DFT results

Q: What does rVV10 give for Y2LuF3Br6 in C2/m?
A: The calculated band-gap energy is 3.3 eV.

Task: estimate the MACE-MPA-0 (machine-learned potential) result for SrTa₂O₆ (strontium metatantalate) in C2/m.
Answer: formation energy from the elements -3.2 eV atom⁻¹

Q: What does CAM-B3LYP give for TiIrCdAl in F4̄3m?
A: The calculated band-gap energy is 2.7 eV.

Q: What does r2SCAN50 give for Li2Al2SSe3 in C2?
A: The calculated band-gap energy is 6.4 eV.

Q: What does MACE-MPA-0 (machine-learned potential) give for CoSnSi in F4̄3m?
A: The vL (polycrystal) is 5.164 km/s, the S-wave velocity of the polycrystalline material is 2.351 km/s and the θD^el is 312.1 K.

Task: estimate the r²SCAN result for GaAl₃SbAs₃ in R3m (-3.6% strain applied along the [11̄00] axis).
Answer: average Poisson strain 0.895 %

Task: estimate the HSE06 result for Ba₂ZrPbO₆ in Fm3̄m (-1% strain applied along the [111] axis).
Answer: calculated band-gap energy 3.9 eV

Q: What does PBEsol give for Hg₂InAlBr₄ in Cm?
A: The harmonic mean of the directional hole effective masses is 0.228 m₀, the G_VRH is 4.64 GPa, the E_VRH is 12.10 GPa, the Voigt-Reuss-Hill Poisson ratio ν_VRH is 0.305 and the vL (polycrystal) is 1.726 km/s.

Task: estimate the LDA result for TaZrCN in Pmm2.
Answer: volume 11 Å³ per atom

Q: What does PET-MAD-S 1.6 (machine-learned potential) give for Si₆GeCSn₄ in C2 ((001)-plane biaxial strain: -1.2%) (remark: without LO-TO splitting)?
A: The top zone-centre optical mode is 605 cm-1.

Q: What does PET-OMat-S (machine-learned potential) give for Co2Fe7 in P-31m (remark: without LO-TO splitting)?
A: The top zone-centre optical mode is 244 cm-1.

Q: What does PBEsol give for Mg₃NF₃ in Pm3̄m?
A: The bulk modulus B is 115 GPa.

Task: estimate the HISS result for BaScSiF in P4/nmm (-1.5% biaxial strain in the (100) plane) (remark: without LO-TO splitting).
Answer: top zone-centre optical mode 333 cm-1

Task: estimate the PBEsol+U result for YTi₂Mn₃ in P4/mmm.
Answer: near-Fermi-level density of states (DOS, window half-width ≈ 0.2 eV) 0.951 states/eV per atom, electron spin polarization in an energy window around EF -58.80 % and largest atomic spin magnetic moment 1.569 Bohr magnetons

Q: What does PBEsol give for RbPtO₆Cl in P312?
A: The low-frequency dielectric constant is 9.

Q: What does PBEsol give for Y₂Co₂In in Immm (at the lattice parameters of Y₂Ir₂In) (remark: without LO-TO splitting)?
A: The top zone-centre optical mode is 219 cm-1.

Task: estimate the MS-PBEl result for VMo₂N₃ in R32.
Answer: volume 10 Å³ per atom

Task: estimate the vdW-DF2 result for HfWS2Te2 in P-6m2.
Answer: bulk modulus B 34 GPa

Task: estimate the r²SCAN result for ScGaAl₂N₄ in P4̄2m (remark: without LO-TO splitting).
Answer: top zone-centre optical mode 718 cm-1

Q: What does r²SCAN give for Y₃Zr₃Sb₅As in Cm?
A: The formation energy from the elements is -1.1 eV atom⁻¹.

Q: What does r²SCAN give for Mg₃ZnO₄ in R3̄m (-0.8% strain applied along the [11̄00] axis)?
A: The calculated direct gap Eg,dir is 4.138 eV.

Q: What does r2SCAN+rVV10 give for TaZnGe₂ in P4/mmm?
A: The formation energy from the elements is 0.2 eV atom⁻¹.

Q: What does r²SCAN give for Nb₅Hf in C2/m (at the lattice parameters of Nb₅V)?
A: The lowest zone-centre optic mode frequency (negative when imaginary) is 100.4 cm-1.

Q: What does r²SCAN give for Sr₂Ni₂Si₅Ge in Amm2?
A: The near-Fermi-level density of states (DOS, window half-width ≈ 0.4 eV) is 0.297 states/eV per atom, the highest Γ-point phonon frequency of the simulation cell is 346.0 cm-1 and the E_mix (ref. SrNiSi₃ and SrNiGe₃, both I4mm) is 1.544 meV per atom.

Q: What does MACE-MPA-0 (machine-learned potential) give for ScInN2 in R3m?
A: The bulk modulus B is 116 GPa.

Q: What does PBEsol give for MgTlAs in P4/nmm (at the lattice parameters of MgTlSb)?
A: The calculated band-gap energy is 0.2 eV.

Q: What does r2SCAN+D3(BJ) give for HfS3 in P21/m (+2% uniaxial strain along [100])?
A: The lowest zone-centre optic mode frequency (negative when imaginary) is 68.33 cm-1.

Task: estimate the r²SCAN result for NiAg5 in Cmmm (+0.75% biaxial strain in the (001) plane) (remark: without LO-TO splitting).
Answer: top zone-centre optical mode 182 cm-1

Task: estimate the PBEsol result for Ga₂Al₃P₃Sb₂ in R3m (remark: without LO-TO splitting).
Answer: top zone-centre optical mode 429 cm-1

Task: estimate the r²SCAN result for ZrTe (zirconium monotelluride) in P4/nmm (remark: without LO-TO splitting).
Answer: top zone-centre optical mode 200 cm-1

Task: estimate the LDA result for SrCaMgPSb in Cmc2₁.
Answer: electron effective mass m* 0.29 m₀

Experimentally, Zr2CS (P63/mmc) has a volume of 15.12 Å³/atom (diffraction).
Q: What does WC give for Zr₂CS (zirconium carbosulfide) in R3m?
A: The volume is 15 Å³ per atom.